Computed values

crystal & symmetry & case & functional & remark & result & experiment \\
\hline
fcc palladium & - & - & PW91 & doubtful & density of states within about 0.4 eV of the Fermi level 1.673 states/eV per atom & - \\
tetragonal germania & - & (100) slab, thickness t = 6.6 Å & DFT-LDA & - & computed band gap 2.2 eV & bulk GeO2 (rutile, P42/mnm): band gap 4.68 eV (10 K, optical absorption) \\
LiMg₂Ga & Fm3̄m & (110) slab, thickness t = 4.6 Å & r2SCAN meta-GGA & - & work function 3.8 eV & - \\
H4MgZnO4 & C2/m & Sb substituting for Mg, 1 in 4 & PET-OMat-S+D3(BJ) (machine-learned potential) & - & substitution energy 6.0 eV & - \\
Si₂CGe & R3m & (112̄0) slab, thickness t = 7.1 Å & PW91 & - & work function 4.6 eV & - \\
SiO2 & Fddd & neutral Si vacancy, 36-atom cell, Si-rich & DFT (PBEsol) & doubtful & defect formation energy 16.3 eV & - \\
strontia (SrO) & - & (001) thin film, ca. 13 Å thick & DFT (PBEsol) & - & lattice constant a 3.630 Å; mean distance to the nearest neighbour 2.507 Å; height between the outermost atoms 10.21 Å & - \\
GaAlN₂ & P3m1 & - & RPBE & - & computed band gap 2.8 eV & - \\
Mo3Sb7 & Im-3m & Ge substituting for Sb (7-fold site), 1 in 28 & DFT (PBEsol) & doubtful & density of states within about 0.4 eV of the Fermi level 0.728 states/eV per atom & - \\
ScSbSeTe₂ & R3m & two-dimensional (2D) nanosheet, 1 ML & DFT (PBE) & doubtful: it includes the strain energy of another functional's geometry & energy of formation -0.7 eV per atom & - \\
Cu₂GaBS₄ & I4̄ & (100) slab, thickness t = 12.7 Å & DFT (PBE) & - & electron affinity 4.3 eV & - \\
Si₂CN₄ & Aea2 & - & DFT (PBE) & - & lattice constant a 5.528 Å; lattice constant b 14.01 Å; lattice constant c 4.896 Å; density 2.176 g/cm³; mean distance to the nearest neighbour 1.500 Å; shortest distance between two atoms 1.211 Å & a = 5.44, b = 13.58, c = 4.81 Å (powder, diffraction, on the paper's own axes) \\
Ge₅SSe₂Te₂ & Cm & (010) slab, thickness t = 8.0 Å & HSEsol & - & electron affinity 4.0 eV & - \\
cubic boron arsenide & F4̄3m & (110) slab, thickness t = 20.4 Å & DFT (PBE) & - & electron affinity 4.8 eV & - \\
SnGeTeSe₃ & - & two-dimensional (2D) nanosheet & DFT (PBEsol) & - & energy of formation -0.1 eV per atom & - \\
rubidium tetrachlorocadmate (Rb₂CdCl₄) & I4/mmm & - & DFT (PBEsol) & - & hole mass (harmonic mean over directions) 0.689 m_e & - \\
W₃MoSeS₅Te₂ & Pm & - & r2SCAN+D3(BJ) & - & volume 20 Å³ per atom & - \\
CsCl-type LiAg & Pm3̄m & (110) slab, thickness t = 8.8 Å & PET-OMat-S (machine-learned potential) & - & surface energy 0.6 J/m² & - \\
SrSbSe₃ & R3̄ & two-dimensional (2D) nanosheet, 1 ML & rev-vdW-DF2 & - & electron affinity 4.8 eV & - \\
KNiPS₄ & P4₂/mnm & Va_K⁰ center, supercell size: 28 atoms & r2SCAN meta-GGA & - & net spin moment of the cell 1 μB; largest spin moment on one atom 0.198 μB & - \\
GeSi₂N₄ & P2₁/m & (010) slab, thickness t = 5.9 Å & DFT (PBEsol) & - & ionization potential 6.2 eV & - \\
CoCuAl2 & P4/mmm & neutral Co vacancy, 32-atom cell, from the pure elements & DFT (PBEsol) & - & defect formation energy 1.0 eV & - \\
GaAl₂N₃ & Imm2 & (010) slab, thickness t = 4.7 Å & HSE06@PBE & - & electron affinity 3.5 eV & - \\
InGa2P3 & Imm2 & (010) surface, 5.9 Å film & HSE06@PBE & - & electron affinity 4.9 eV & - \\